Q: What does WC give for AuAgO2 [No. 47] (on the lattice of AgCuO2)?
A: The DOS within ~0.2 eV of EF is 0.359 states/eV per atom and the ⟨vF⟩ is 3.694 10⁵ m/s.

Task: estimate the DFT (r2SCAN) result for TaWS3Se [No. 156].
Answer: DOS within ~0.2 eV of EF 0.405 states/eV per atom

Q: What does LAK give for InRe [No. 191] (on the lattice of MnIn)?
A: The DOS within ~0.2 eV of EF is 0.381 states/eV per atom.

Q: What does DFT (LDA) give for PdNiIn3 [P3m1]?
A: The DOS within ~0.2 eV of EF is 0.302 states/eV per atom.

Task: estimate the DFT (LDA) result for MAX-phase GaMo2C.
Answer: DOS within ~0.2 eV of EF 0.576 states/eV per atom

Q: What does hybrid DFT (HSE06) give for LaYRu2Si2 [P4mm]?
A: The DOS within ~0.2 eV of EF is 0.536 states/eV per atom.

Task: estimate the N12 result for InHf5 [No. 123].
Answer: DOS within ~0.2 eV of EF 1.288 states/eV per atom

Task: estimate the v2-sregTM result for PtTe2 [P-3m1] (-0.8% biaxial strain in the (0001) plane).
Answer: DOS within ~0.2 eV of EF 0.392 states/eV per atom and ⟨vF⟩ 4.902 10⁵ m/s

Q: What does WC give for TaW4Ru [P-3m1]?
A: The DOS within ~0.2 eV of EF is 0.795 states/eV per atom.

Q: What does HSE12 give for In2N [P63mc]?
A: The DOS within ~0.2 eV of EF is 0.174 states/eV per atom.

Q: What does WC give for Rh3Pt [I4/mmm]?
A: The DOS within ~0.2 eV of EF is 1.466 states/eV per atom and the ⟨vF⟩ is 4.254 10⁵ m/s.

Q: What does hybrid DFT (HSE06) give for Ga2AuZr [No. 123] (remark: doubtful: the k-mesh, or the interpolation on it, may be too coarse)?
A: The DOS within ~0.2 eV of EF is 0.265 states/eV per atom.

Task: estimate the mBEEF result for Lu3As2S [No. 164].
Answer: DOS within ~0.2 eV of EF 0.228 states/eV per atom

Task: estimate the SG4 result for AuPtTi [No. 129].
Answer: DOS within ~0.2 eV of EF 0.420 states/eV per atom

Task: estimate the hybrid DFT (HSE06) result for CSi3 [No. 187].
Answer: DOS within ~0.2 eV of EF 0.088 states/eV per atom

Experimentally, FeC2N2S2 (C2/m) has an ordered moment of 4.95 μB (for Fe, 10 K, neutron powder diffraction).
Q: What does BEEF-vdW give for FeC2N2S2 [No. 12] (remark: not the ground state)?
A: The DOS within ~0.2 eV of EF is 0.486 states/eV per atom, the spin polarization ratio near the Fermi energy is -100 % and the largest local magnetic moment (spin contribution) is 3.453 μ_B.

Q: What does r²SCAN+rVV10 give for W5Cr3 [No. 229]?
A: The DOS within ~0.2 eV of EF is 0.483 states/eV per atom.

Q: What does DFT (PBEsol) give for CdHf2C [No. 166]?
A: The DOS within ~0.2 eV of EF is 0.427 states/eV per atom.

Q: What does r²SCAN+rVV10 give for Zr2TiAu [P4/mmm] (on the lattice of Zr2TiCu)?
A: The DOS within ~0.2 eV of EF is 0.794 states/eV per atom.

Task: estimate the hybrid DFT (HSE06) result for AlLuSi [No. 63].
Answer: DOS within ~0.2 eV of EF 0.255 states/eV per atom

Task: estimate the TM result for AlInZr4 [No. 187].
Answer: DOS within ~0.2 eV of EF 1.007 states/eV per atom

Q: What does DFT (PBEsol) give for NiPt2Ru3 [No. 123] (+1.5% biaxial strain in the (100) plane, other dimensions held)?
A: The DOS within ~0.2 eV of EF is 1.388 states/eV per atom, the strain energy per atom is 12.78 meV/atom and the average in-plane stress (σxx + σyy)/2 (tensile > 0) is 9.639 GPa.

Q: What does HSEsol give for Zr2S [P63/mmc] (-1.5% uniaxial strain along [0001])?
A: The DOS within ~0.2 eV of EF is 0.292 states/eV per atom, the strain energy per atom is 3.420 meV/atom and the σ (uniaxial, tension positive) is -3.707 GPa.

Task: estimate the hybrid DFT (HSE06) result for CuGeP2 [No. 122] (+2% biaxial strain in the (001) plane).
Answer: DOS within ~0.2 eV of EF 0.415 states/eV per atom, strain energy per atom 3.128 meV/atom and average in-plane stress (σxx + σyy)/2 (tensile > 0) 1.609 GPa